{"formula": "K₆O₂IBr", "sg": "P4/mmm", "xc": "r2SCAN+rVV10", "highest phonon frequency [cm-1]": 334, "highest longitudinal phonon frequency at gamma [cm-1]": 330, "mean phonon frequency [cm-1]": 130, "Debye temperature of the mean phonon frequency [K]": 250, "widest phonon gap [cm-1]": 24, "zero point energy [meV/atom]": 24.2}
{"formula": "Sr₂C₃ (strontium carbide)", "sg": "Fdd2", "xc": "r²SCAN", "highest phonon frequency [cm-1]": 1755, "highest longitudinal phonon frequency at gamma [cm-1]": 1755, "mean phonon frequency [cm-1]": 412, "Debye temperature of the mean phonon frequency [K]": 790, "widest phonon gap [cm-1]": 508, "zero point energy [meV/atom]": 76.6}
{"formula": "Cu₃MgScSe₄ (copper magnesium scandium selenide)", "sg": "P-43m", "xc": "r²SCAN", "highest phonon frequency [cm-1]": 353, "highest longitudinal phonon frequency at gamma [cm-1]": 353, "mean phonon frequency [cm-1]": 156, "Debye temperature of the mean phonon frequency [K]": 299, "widest phonon gap [cm-1]": 16, "zero point energy [meV/atom]": 29.0}
{"formula": "quartz-type BPO₄", "xc": "r²SCAN", "highest phonon frequency [cm-1]": 1305, "highest longitudinal phonon frequency at gamma [cm-1]": 1305, "mean phonon frequency [cm-1]": 641, "Debye temperature of the mean phonon frequency [K]": 1229, "widest phonon gap [cm-1]": 126, "zero point energy [meV/atom]": 119.1}
{"formula": "Na4Fe2(PO4)3", "sg": "R-3c", "xc": "r2SCAN+U", "remark": "has imaginary modes; may be too low, without LO-TO splitting", "highest phonon frequency [cm-1]": 1067}
{"formula": "rock-salt CsCl", "sg": "Fm-3m", "experimental value": "CsCl (CsCl type, Pm-3m): zone-centre LO phonon = 165 cm⁻¹ (infrared reflectivity oscillator fit); CsCl (Pm-3m): Debye temperature = 175 K", "xc": "r2SCAN+rVV10", "highest phonon frequency [cm-1]": 161, "highest longitudinal phonon frequency at gamma [cm-1]": 161, "mean phonon frequency [cm-1]": 82, "Debye temperature of the mean phonon frequency [K]": 158, "widest phonon gap [cm-1]": 30, "zero point energy [meV/atom]": 15.3}
{"formula": "Cs₂P₂Se₆", "sg": "Immm", "xc": "r2SCAN+rVV10", "highest phonon frequency [cm-1]": 522, "highest longitudinal phonon frequency at gamma [cm-1]": 522, "mean phonon frequency [cm-1]": 160, "Debye temperature of the mean phonon frequency [K]": 306, "widest phonon gap [cm-1]": 118, "zero point energy [meV/atom]": 29.7}
{"formula": "hexagonal Gd₂O₃", "experimental value": "Gd2O3 (C2/m): Debye temperature = 362 K (polycrystal, from elastic constants, sonic resonance)", "xc": "r²SCAN", "highest phonon frequency [cm-1]": 589, "highest longitudinal phonon frequency at gamma [cm-1]": 582, "mean phonon frequency [cm-1]": 284, "Debye temperature of the mean phonon frequency [K]": 545, "widest phonon gap [cm-1]": 0, "zero point energy [meV/atom]": 52.9}
{"formula": "Ca₅Ga₂N₄ (calcium gallium nitride)", "sg": "Cmce", "xc": "r²SCAN", "highest phonon frequency [cm-1]": 578, "mean phonon frequency [cm-1]": 271, "Debye temperature of the mean phonon frequency [K]": 519, "widest phonon gap [cm-1]": 13, "zero point energy [meV/atom]": 50.3, "isochoric specific heat at 298 K [J/(g K)]": 0.590}
{"formula": "ordered Cd₀.₅Zn₀.₅Te", "sg": "Cm", "xc": "r2SCAN+rVV10", "highest phonon frequency [cm-1]": 196, "highest longitudinal phonon frequency at gamma [cm-1]": 196, "mean phonon frequency [cm-1]": 114, "Debye temperature of the mean phonon frequency [K]": 219, "widest phonon gap [cm-1]": 0, "zero point energy [meV/atom]": 21.2}
{"formula": "LiEuH₃ (lithium europium hydride)", "sg": "Pm-3m", "xc": "r²SCAN", "highest phonon frequency [cm-1]": 1291, "mean phonon frequency [cm-1]": 596, "Debye temperature of the mean phonon frequency [K]": 1144, "widest phonon gap [cm-1]": 177, "zero point energy [meV/atom]": 110.9, "isochoric specific heat at 298 K [J/(g K)]": 0.424}
{"formula": "delafossite CuNdO₂", "xc": "r²SCAN", "highest phonon frequency [cm-1]": 722, "highest longitudinal phonon frequency at gamma [cm-1]": 710}